Calculated properties

Formula, Symmetry, System, Theory, Cell volume per atom [Å³ per atom], lab value
TlYGeI6, P312, -, HSE, 44.9, -
ScGaAl2N4, P3m1, -0.5% uniaxial strain along [0001], r²SCAN, 11.6, -
Zn4CdO5, R3m, -, GGA-PBEsol, 12.5, -
marcasite FeTe2, Pnnm, under 4.5 GPa pressure, PET-OMAD-S (machine-learned potential), 19.8, FeTe2 (Pnnm) at ambient pressure: volume = 21.44 Å³/atom (diffraction)
CuLi2SbS4, I-4, -, SevenNet-l3i5 (machine-learned potential), 21.4, -
AlGa4N2As3, R3m, -, PET-OMAD-S (machine-learned potential), 17.6, -
Hg3Mg3S4Se2, P3m1, -, vdW-DF3-opt2, 25.4, -
AuCa2N, R3m, -, PET-OMAD-S (machine-learned potential), 19.4, AuCa2N (Cmcm): volume = 19.89 Å³/atom (diffraction)